First-principles data

| crystal | space group | case | measured | functional | remark | result |
|---|---|---|---|---|---|---|
| Fe1 O2 S1 Sr1 | P4/mmm | - | - | DFT (PBE) | - | DOS near EF (about ±0.2 eV) 0.313 states/eV per atom; degree of spin polarisation around EF -37.74 %; max. atomic spin moment ms 2.668 μB |
| NiAs-type chromium monotelluride | - | (0001) biaxial strain, ε = -2% | unstrained CrTe (NiAs type, P63/mmc): ordered moment 2.45 μB (for Cr) | BLYP | - | DOS near EF (about ±0.2 eV) 0.482 states/eV per atom; average electron speed at the Fermi level 3.473 10⁵ m/s; degree of spin polarisation around EF 73.17 %; max. atomic spin moment ms 3.805 μB; total energy per atom referenced to zero strain 5.799 meV/atom; average in-plane stress (σxx + σyy)/2 (tensile > 0) -1.857 GPa |
| HfZrO4 (HZO) | P-4m2 | +2% strain applied along the [110] axis | - | SCAN | doubtful | direction-averaged hole mass mh (harmonic mean) 1.462 m_e |
| Al | Fm-3m | started as fcc | volume 16.41 Å³/atom (diffraction) | DFT-LDA | - | V/N 15.8 Å3/atom |